First-principles data

At the optPBE-vdW level, TaCo2 intermetallic (space group No. 227) (same cell size and shape as PuCo2) shows a net magnetic moment μ of 0.21 Bohr magnetons per atom.

At the SevenNet-0+D3(BJ) (machine-learned potential) level, RbAg3S2 (space group C2/m) shows a volume of 22.4 Å³/atom. Measurements on RbAg3S2 (C2/m) find a volume of 23.08 Å³/atom (diffraction).